DFT results

Calculations on trigonal Co1 Ni1 Pd1 (P3m1, no. 156) with PET-OMat-S (machine-learned potential) yield an elastic constant C44 of 69.64 GPa.
With SevenNet-l3i5 (machine-learned potential), we obtain for V2CrFe (P4/mmm) an elastic constant C44 of 49.85 GPa, a Poisson's ratio (Hill average) of 0.316, a longitudinal speed of sound in a polycrystal of 5.480 km/s, a transverse speed of sound in a polycrystal of 2.843 km/s and an elastic Debye temperature of 408.8 K.
Calculations on tetragonal In5 Sb3 (I4/mmm, no. 139) with PET-OMAD-S (machine-learned potential) yield an elastic constant C44 of 6.00 GPa, a highest zone-centre vibration of the computed cell of 115.3 cm⁻¹, a Poisson's ratio (Hill average) of 0.406, a longitudinal speed of sound in a polycrystal of 2.832 km/s, a transverse speed of sound in a polycrystal of 1.129 km/s and an elastic Debye temperature of 128.3 K.
With MACE-MPA-0 (machine-learned potential), we obtain for trigonal Al1 Co1 Cu1 (P3m1, no. 156) an elastic constant C44 of 58.16 GPa, a Poisson's ratio (Hill average) of 0.320, a longitudinal speed of sound in a polycrystal of 5.581 km/s, a transverse speed of sound in a polycrystal of 2.869 km/s and an elastic Debye temperature of 415.8 K.
Calculations on tetragonal ordered InP0.6As0.4 (I-4m2, no. 119) with PET-OMat-S (machine-learned potential) yield an elastic constant C44 of 38.31 GPa, a Poisson's ratio (Hill average) of 0.272, a Vickers hardness (empirical estimate) of 4.376 GPa, a longitudinal speed of sound in a polycrystal of 4.344 km/s, a transverse speed of sound in a polycrystal of 2.432 km/s and an elastic Debye temperature of 266.4 K.
With GFN1-xTB (tight binding), we obtain for 3R-MoSeS (R3m, no. 160) (remark: doubtful: it relaxed to a cell whose proportions differ from the given one's by over 8%) an elastic constant C44 of 11.76 GPa and an energy of mixing from MoS2 and MoSe2 in the R3m structure of -9.864 meV/atom.
Calculations on rhombohedral C2 N3 Zr5 (R-3m, no. 166) with PET-OMAD-S (machine-learned potential) yield an elastic constant C44 of 172.1 GPa.
With PET-MAD-S 1.6 (machine-learned potential), we obtain for SnCuPF (P4/mmm) an elastic constant C44 of 18.69 GPa and a Poisson's ratio (Hill average) of 0.292.
With MACE-MPA-0 (machine-learned potential), we obtain for rhombohedral Al1 In1 Se3 (R32, no. 155) an elastic constant C44 of 15.04 GPa, a highest zone-centre vibration of the computed cell of 252.2 cm⁻¹, a Poisson's ratio (Hill average) of 0.362, a longitudinal speed of sound in a polycrystal of 4.027 km/s, a transverse speed of sound in a polycrystal of 1.871 km/s and an elastic Debye temperature of 218.6 K.
With PET-MAD-S 1.6 (machine-learned potential), we obtain for trigonal Al2 In1 N2 P1 (P3m1, no. 156) an elastic constant C44 of 58.36 GPa, a Poisson's ratio (Hill average) of 0.289, a Vickers hardness (empirical estimate) of 9.178 GPa, a longitudinal speed of sound in a polycrystal of 7.005 km/s, a transverse speed of sound in a polycrystal of 3.818 km/s and an elastic Debye temperature of 512.8 K.
With DFT-PBEsol, we obtain for trigonal ordered Hg0.5Zn0.5Se (P3m1, no. 156) (remark: doubtful) an elastic constant C44 of 16.63 GPa, a Poisson's ratio (Hill average) of 0.354, a longitudinal speed of sound in a polycrystal of 3.404 km/s, a transverse speed of sound in a polycrystal of 1.618 km/s and an elastic Debye temperature of 184.1 K.
Calculations on tetragonal Pd1 S1 (P42/mmc, no. 131) with DFT (r2SCAN) yield an elastic constant C44 of 12.80 GPa, a Poisson's ratio (Hill average) of 0.409, a longitudinal speed of sound in a polycrystal of 4.789 km/s, a transverse speed of sound in a polycrystal of 1.875 km/s and an elastic Debye temperature of 237.8 K.
With Stillinger-Weber (force field), we obtain for tetragonal ordered Cd0.2Zn0.8S (I-4m2, no. 119) an elastic constant C44 of 25.27 GPa.
With DFT-PBE, we obtain for tetragonal N2 Sc1 Y1 (P4/mmm, no. 123) an elastic constant C44 of 138.7 GPa, a Poisson's ratio (Hill average) of 0.195, a longitudinal speed of sound in a polycrystal of 8.316 km/s, a transverse speed of sound in a polycrystal of 5.117 km/s and an elastic Debye temperature of 710.5 K.
Calculations on rhombohedral Cu3 Mg1 (R-3m, no. 166) with EAM (force field) yield an elastic constant C44 of 23.26 GPa, a Poisson's ratio (Hill average) of 0.383, a longitudinal speed of sound in a polycrystal of 4.501 km/s, a transverse speed of sound in a polycrystal of 1.960 km/s and an elastic Debye temperature of 268.0 K.
Calculations on Al4AsP3O16 (I-4) with MACE-MPA-0 (machine-learned potential) yield an elastic constant C44 of 16.98 GPa, a highest zone-centre vibration of the computed cell of 1157 cm⁻¹, an energy of mixing from AlAsO4 and AlPO4 in the I-4 structure of 1.447 meV/atom, a Poisson's ratio (Hill average) of 0.141, a longitudinal speed of sound in a polycrystal of 4.886 km/s and a transverse speed of sound in a polycrystal of 3.158 km/s.
Calculations on rhombohedral Al1 Ga2 In2 P5 (R3m, no. 160) with PET-OMat-S (machine-learned potential) yield an elastic constant C44 of 34.39 GPa, a Poisson's ratio (Hill average) of 0.263, a Vickers hardness (empirical estimate) of 5.819 GPa, a longitudinal speed of sound in a polycrystal of 5.492 km/s, a transverse speed of sound in a polycrystal of 3.115 km/s and an elastic Debye temperature of 362.4 K.
Calculations on FeCu3 (P4/mmm) with EAM (force field) yield an elastic constant C44 of 69.86 GPa, a Poisson's ratio (Hill average) of 0.360, a longitudinal speed of sound in a polycrystal of 4.662 km/s, a transverse speed of sound in a polycrystal of 2.179 km/s and an elastic Debye temperature of 320.0 K.
With DFT (LDA), we obtain for LiNbO3-type LiTaO3 an elastic constant C44 of 102.5 GPa, a Poisson's ratio (Hill average) of 0.225, a longitudinal speed of sound in a polycrystal of 5.886 km/s, a transverse speed of sound in a polycrystal of 3.508 km/s and an elastic Debye temperature of 533.8 K. In the lab, it shows a C44 of 95.21 GPa (296 K, ultrasonic velocities), a Poisson's ratio of 0.207 (trigonal, 298 K, Hill average of measured adiabatic single-crystal elastic constants), a longitudinal speed of sound of 6.19 km/s (acoustic velocity for backward Brillouin scattering), a transverse speed of sound of 3.514 km/s (trigonal, 298 K, Hill average of measured adiabatic single-crystal elastic constants) and a Debye temperature of 452 K (single crystal, diffraction).
With PET-OMat-S (machine-learned potential), we obtain for rhombohedral Co6 Ni1 Pd1 Si8 (R3, no. 146) an elastic constant C44 of 86.85 GPa, a highest zone-centre vibration of the computed cell of 432.0 cm⁻¹, an energy of mixing from Co3NiSi4 and Co3PdSi4 in the R3 structure of 1.728 meV/atom, a Poisson's ratio (Hill average) of 0.305, a longitudinal speed of sound in a polycrystal of 6.986 km/s and a transverse speed of sound in a polycrystal of 3.697 km/s.
Calculations on tetragonal Ca2 Nb1 O6 Ti1 (P4/mmm, no. 123) with SevenNet-l3i5 (machine-learned potential) yield an elastic constant C44 of 51.96 GPa, a highest zone-centre vibration of the computed cell of 743.3 cm⁻¹, a Poisson's ratio (Hill average) of 0.316, a longitudinal speed of sound in a polycrystal of 8.044 km/s, a transverse speed of sound in a polycrystal of 4.169 km/s and an elastic Debye temperature of 597.7 K.
With MACE-MPA-0 (machine-learned potential), we obtain for HfZrSiGeO8 (I-4) an elastic constant C44 of 72.28 GPa, a highest zone-centre vibration of the computed cell of 791.7 cm⁻¹, an energy of mixing from HfZrGe2O8 and HfZrSi2O8 in the I-4 structure of 3.327 meV/atom, a Poisson's ratio (Hill average) of 0.317, a longitudinal speed of sound in a polycrystal of 7.144 km/s and a transverse speed of sound in a polycrystal of 3.701 km/s.
Calculations on hexagonal C2 Si1 Ta1 (P63mc, no. 186) with MACE-MPA-0 (machine-learned potential) yield an elastic constant C44 of 38.24 GPa.
With EAM (force field), we obtain for Ag2Al5 (R-3m) an elastic constant C44 of 25.96 GPa, a Poisson's ratio (Hill average) of 0.355, a longitudinal speed of sound in a polycrystal of 5.001 km/s, a transverse speed of sound in a polycrystal of 2.370 km/s and an elastic Debye temperature of 310.8 K.